Computed values

| Formula | Space group | Case | lab value | Functional | Remark | Result |
|---|---|---|---|---|---|---|
| CSi3 | P-3m1 | - | - | LDA | - | average volume per atom 14.3 Å³/atom |
| SrPdH6 | R-3m | - | - | PBEsol | - | hole conductivity effective mass (directional harmonic mean) 0.379 m_e; shear modulus (VRH average) 25.32 GPa; Hill Young's modulus E_H 62.08 GPa; c11 76.01 GPa; c12 18.48 GPa |
| SrNiSn2Ge | I4mm | - | - | r2SCAN | - | average volume per atom 22.6 Å³/atom |
| Pt2InF8 | C2/m | - | - | r2SCAN+rVV10 | doubtful: two programs disagree under rVV10 | average volume per atom 13.9 Å³/atom |
| Co3ZnAl2 | P4/mmm | - | - | r2SCAN | without LO-TO splitting | highest Γ-point phonon frequency 412 cm^-1 |
| HfNbTi2C4 | Cmmm | - | - | PBEsol | - | bulk resistivity at room temperature 17.8 μΩ·cm |
| CsAuTe2Se | C2/c | - | - | r2SCAN+D4+SOC | - | hole conductivity effective mass (directional harmonic mean) 0.930 m_e |
| Cu3SbTeS3 | R3m | - | - | PBEsol | - | bulk modulus B_0 67 GPa |
| K4CdAs2 | R-3m | under 2 GPa pressure | - | r2SCAN | - | volumetric strain -9.471 % |
| ordered In0.2Ga0.6Al0.2N | R3m | +0.8% isotropic strain within the (0001) plane | - | PBEsol | - | calculated energy gap 0.77 eV |
| SrLaPSe | R3m | - | - | HSE06 | - | calculated energy gap 1.61 eV |
| PbTe | P63/mmc | -1.6% uniaxial strain along [11-20] | unstrained PbTe (Fm-3m): highest zone-centre phonon = 31.7 cm⁻¹ (a transverse optical mode, at 300 K) | SevenNet-l3i5 (machine-learned potential) | without LO-TO splitting | highest Γ-point phonon frequency 97 cm^-1 |
| BAl4As4Sb | I-4m2 | - | - | HSE06 | - | calculated energy gap 0.98 eV |
| RbLi2BN2 | I4/mmm | - | - | r2SCAN | - | hole conductivity effective mass (directional harmonic mean) 1.324 m_e |
| ScZrRu2 | Fm-3m | - | - | LDA | - | near-Fermi-level density of states (DOS, window half-width ≈ 0.2 eV) 0.392 states/eV per atom; Fermi-surface average of v_F 7.026 10⁵ m/s |
| ordered Ta0.25Nb0.75VAl | Pmm2 | - | - | vdW-DF3-opt1 | - | average volume per atom 15.3 Å³/atom |